GaMo₄Se₈ [No. 216], +1.2% biaxial strain in the (110) plane
functional: DFT (PBEsol)
average volume per atom: 20 Å^3/atom
observed: unstrained GaMo4Se8 (F-43m): volume = 20.42 Å³/atom (300 K, diffraction)

Ge3C [P63mc], +1.5% biaxial strain in the (0001) plane
functional: MACE-MPA-0 (machine-learned potential)
average volume per atom: 17 Å^3/atom

K3TaO8 [I-42m]
functional: DFT (r2SCAN)
average volume per atom: 15 Å^3/atom

PbGaPt₆ [No. 123], +1.5% biaxial strain in the (100) plane
functional: PET-OMat-S (machine-learned potential)
average volume per atom: 17 Å^3/atom